* cubic ZrO2 [Fm-3m], at 6 GPa: PET-OMat-S (machine-learned potential) volume 10.9 Å³/atom [measured: ZrO2 (Fm-3m) at ambient pressure: volume = 10.99 Å³/atom (diffraction)]
* Yb [Fm-3m]: PBEsol (remark: doubtful: it includes the strain energy of another functional's geometry) energy relative to the bcc structure 32.02 meV/atom
* monoclinic HfO2 [P21/c]: GW (G0W0 from PBE) computed smallest direct gap 5.642 eV [measured: smallest direct gap = 5.61 eV (monoclinic, powder, 300 K, diffuse reflectance)]
* chalcopyrite AgGaSe$_2$: PBEsol elastic constant C33 71.31 GPa, elastic constant C44 23.55 GPa, Poisson's ratio (Hill average) 0.361, longitudinal speed of sound in a polycrystal 3.864 km/s, transverse speed of sound in a polycrystal 1.804 km/s, elastic Debye temperature 208.8 K [measured: C33 = 70.7 GPa (inelastic neutron scattering), C44 = 21.2 GPa (inelastic neutron scattering), Debye temperature = 156 K (chalcopyrite)]
* GeSb$_2$Se$_2$Te$_2$, ultrathin sheet, uniaxial strain of +1% in the sheet plane, transverse to the shortest primitive vector: r2SCAN computed smallest direct gap 0.616 eV
* MnS2 [Pa-3]: PBEsol density of states within about 0.4 eV of the Fermi level 0.636 states/eV per atom, spin polarisation near the Fermi level -94.63 %, largest spin moment on one atom 1.097 μB [measured: MnS2 (pyrite, Pa-3): ordered moment = 5 μB (for Mn)]
* Ba$_2$OPbSr [No. 123], +2.4% biaxial strain parallel to (001): HSE06 computed smallest direct gap 0.190 eV
* galena (PbS) [Fm-3m]: LDA volume 25.2 Å³/atom [measured: volume = 25.98 Å³/atom (200 K, diffraction)]